At the PBEsol level, Mn3Co3Pt2Ni2 in P4mm shows an E_form of 0.00 eV per atom.

According to MACE-MPA-0 (machine-learned potential), AgAu3Bi4O8 in R-3m has a compression modulus of 78 GPa.

At the TPSS level, LaLuAl2O6 in P4/mmm (at 12 GPa) shows a volume per atom of 9.7 Å³ per atom.

According to PBEsol, Cu2ZnBr2I2 in P1 has a low-frequency dielectric constant of 7.2.

According to r2SCAN, TaCo2Al5 in I4/mmm (at 6 GPa) has a R(589 nm) of 54.05 %, a refractive index at a wavelength of 589 nm of 3.842, a k (589 nm) of 3.162, a refractive index at a wavelength of 193 nm of 1.843 and a k (193 nm) of 2.689.

According to vdW-DF-cx, tetragonal yttrium niobate in I41/a (at 1.5 GPa) has a computed direct gap Eg,dir of 3.965 eV. When YNbO4 (C2/c) at ambient pressure is measured, the band gap is 4.1 eV.

According to HSE06, Cd3SbBr3 in Pm-3m (-3.6% biaxial strain in the (111) plane) has a near-Fermi-level density of states (DOS, window half-width ≈ 0.2 eV) of 0.080 states/eV per atom.

At the PET-MAD-S 1.6 (machine-learned potential) level, cubic BaNbO3 (at 6 GPa) shows a volume per atom of 13.4 Å³ per atom. As measured, BaNbO3 (Pm-3m) at ambient pressure has a volume of 13.18 Å³/atom (diffraction).